MoP in P-6m2, (11-20) surface, 4.8 Å film
functional: GGA-PBE
remark: doubtful
D(E) averaged from about 0.2 eV below to about 0.2 eV above EF: 0.404 states/eV per atom

LiBiO3 in R-3, neutral Li interstitial, 40-atom cell, from the pure elements
functional: AM05
remark: doubtful: it includes the strain energy of another functional's geometry
formation enthalpy: -2.48 eV

HfTa₂C₃ in I4/mmm, no. 139, (001) facet, film thickness 6.7 Å
functional: GGA-PBEsol
surface energy γ: 1.90 J/m2

Pt₃In₅Al in P3m1, no. 156, neutral In vacancy defect (Vac_In) (site 2 of 5), 36-atom supercell, elemental reference states
functional: GGA-PBE
remark: doubtful: it includes the strain energy of another functional's geometry
formation enthalpy: 1.15 eV

C in R-3m, sheet, 1 layer
functional: r²SCAN
work function Φ: 4.30 eV
lab value: C (P63/mmc): work function = 4.8 eV (film, 7 layers, Kelvin probe force microscopy in ultra-high vacuum)

Co2TiSnO6 in R3
functional: rigid-ion Morse (force field)
single-crystal elastic constant C44: 44.84 GPa
highest zone-center phonon frequency of the computed cell: 765.4 cm⁻¹

TaMoN2 in P-6m2
functional: LDA
D(E) averaged from about 0.4 eV below to about 0.4 eV above EF: 0.420 states/eV per atom

ZnSb2O6 in P42/mnm, (001) surface, 18.7 Å film
functional: GGA-PBEsol
ionization potential: 7.12 eV